First-principles data

PET-OMat-S (machine-learned potential) run on Zr4CN3 in Pmmm (remark: without LO-TO splitting) finished: highest zone-center phonon frequency = 565 cm⁻¹
r²SCAN run on beta-cristobalite-type GeO2 in I-42d, +2.4% uniaxial strain along [001] finished: volume = 16.1 Å³ per atom [experiment: unstrained GeO2 (P42/mnm): volume = 9.26 Å³/atom (diffraction)]